Within r²SCAN+rVV10, In3AlB2N6 (Amm2) is found to have a calculated smallest direct gap of 0.234 eV.
Si4GeC3 (P-43m) (+2% uniaxial strain along [111], other dimensions held) was studied in LDA (remark: doubtful), where its density of states within about 0.2 eV of the Fermi level equals 0.103 states/eV per atom.
Within rigid-ion Morse (force field), ordered Sn0.5Si0.5O2 (Pmmm) (at 10 GPa) is found to have a volume of 9.8 Å³/atom.
Within PBEsol, PbGeCSi (Pm) (+0.5% biaxial strain in the (001) plane) is found to have an energy relative to the unstrained cell of 0.321 meV/atom and a mean in-plane stress, positive in tension of 0.508 GPa.
Within PBEsol, ordered Hf0.5Ti0.5SSe (C2) (on the lattice of HfSnS2Se2) is found to have a lowest optical phonon at the zone centre (negative if imaginary) of 42.40 cm⁻¹, a mean electronic relative permittivity of 6.561 and a long-wavelength refractive index (mean over directions) of 2.562.
anatase (titania) was studied in HSE06, where its calculated band gap equals 3.64 eV. Measurements on it find a band gap of 3.2 eV (anatase).
Within PET-OMat-S (machine-learned potential), ordered In0.2Ga0.4Al0.4N (Cm) is found to have a volume of 12.0 Å³/atom.
Within PBE, ordered Ta0.5Nb0.5N (Cm) is found to have a density of states within about 0.4 eV of the Fermi level of 0.549 states/eV per atom.
InGa3N3As (P3m1) was studied in LDA, where its formation energy equals -0.40 eV/atom.
Within PBE+D3(BJ), SnPtS2Se2 (P2/m) is found to have a lowest optical phonon at the zone centre (negative if imaginary) of 92.62 cm⁻¹.
Within HSE06@PBE, a 2D sheet of Sb2Te3 (antimony(III) telluride) is found to have an ionization potential of 4.99 eV.
Within MS2, RbNaBeF4 (P63) is found to have an electron effective mass of 0.62 m_e.
ordered Sn0.5Ge2.5N4 (R-3m) (-2.4% biaxial strain in the (11-20) plane, other dimensions held) was studied in HSE06@PBE, where its calculated smallest direct gap equals 2.924 eV.
RuCoPtAl3 (P4mm) was studied in PET-OMat-S (machine-learned potential), where its elastic constant C44 equals 102.1 GPa.
HgSiN2 (R3m) was studied in PET-OMAD-S (machine-learned potential), where its bulk modulus equals 159 GPa.
Within GW (G0W0 from PBE), h-BN (P63/mmc) (-2.25% biaxial strain in the (0001) plane) is found to have a calculated band gap of 5.16 eV. Experiment gives unstrained BN (hexagonal, P63/mmc) a band gap of 5.9 eV.
Within PBE+U, β-Mn2V2O7 (C2/m) is found to have a calculated band gap of 1.49 eV. In experiments on Mn2V2O7 (C2/m), the band gap is 1.75 eV (beta, monoclinic thortveitite-like, powder, UV-vis diffuse reflectance).
Within GFN1-xTB (tight binding), α-Ga4GeO8 is found to have a volume of 11.5 Å³/atom. As measured, it has a volume of 10.84 Å³/atom (diffraction).
Within PBEsol+D3(BJ), Pb3ZnS3Se (Pm) is found to have a calculated band gap of 0.90 eV.
ordered Sn0.5Si0.25Ge0.25Te2 (Pmmm) was studied in r2SCAN, where its volume equals 32.8 Å³/atom.
Within PBE, FeCoPt2 (I-4m2) is found to have a Drude plasma energy (along c) of 5.216 eV, a resistivity times mean free path, ρλ (mean over directions) of 9.402 10⁻¹⁶ Ω m², a resistivity times mean free path, ρλ (in the basal plane) of 10.17 10⁻¹⁶ Ω m² and a resistivity times mean free path, ρλ (along c) of 8.170 10⁻¹⁶ Ω m².
Within HSE06, MgHgZnS3 (P3m1) (-1.6% biaxial strain in the (0001) plane) is found to have a calculated band gap of 1.97 eV.
fcc iridium (+1.5% biaxial strain in the (111) plane) was studied in LAK, where its density of states within about 0.2 eV of the Fermi level equals 0.935 states/eV per atom, its mean Fermi velocity equals 7.737 10⁵ m/s, its energy relative to the unstrained cell equals 13.71 meV/atom and its mean in-plane stress, positive in tension equals 9.810 GPa.
Within WC, WMoN2 (P-3m1) is found to have a formation energy of -0.73 eV/atom.
VTaSi2 (Cmmm) (on the lattice of HfTaSi2) was studied in PBE, where its mean Fermi velocity equals 4.547 10⁵ m/s.
Within PET-OMat-S+D3(BJ) (machine-learned potential), Mg3P2 (P-3m1) is found to have a volume of 18.7 Å³/atom. In the lab, Mg3P2 (Pn-3m) shows a volume of 20.75 Å³/atom (diffraction).
Within r2SCAN, Sc5InN6 (P2/m) (+1% uniaxial strain along [010]) is found to have a volume of 11.7 Å³/atom.
A 2D sheet of TiSnSe4 was studied in PW91, where its density of states within about 0.2 eV of the Fermi level equals 0.203 states/eV per atom.
Within revPBE, Sc3In2N5 (I4/mmm) is found to have an electron effective mass of 0.31 m_e.
ZrGeTe4 (Cmc21) (-2.4% uniaxial strain along [001]) was studied in r²SCAN+D3(BJ), where its lattice constant a equals 4.014 Å, its lattice constant b equals 16.35 Å, its lattice constant c equals 10.79 Å, its density equals 6.322 g/cm³, its mean distance to the nearest neighbour equals 2.724 Å and its shortest distance from Ge to its first shell of neighbours equals 2.668 Å. Experiment gives ZrGeTe4 (orthorhombic layered, Cmc21) a = 3.986, b = 15.95, c = 11.021 Å (single crystal XRD, on the paper's own axes).
Within PBE, Zn3SeTe2 (P3m1) is found to have a formation energy of -0.52 eV/atom.
K2WCl6 (potassium hexachlorotungstate(IV)) (Fm-3m) was studied in PBEsol (remark: doubtful: it includes the strain energy of another functional's geometry), where its formation energy equals -1.38 eV/atom. Experiment gives it a formation enthalpy of -1380 kJ/mol (single crystal, 298 K).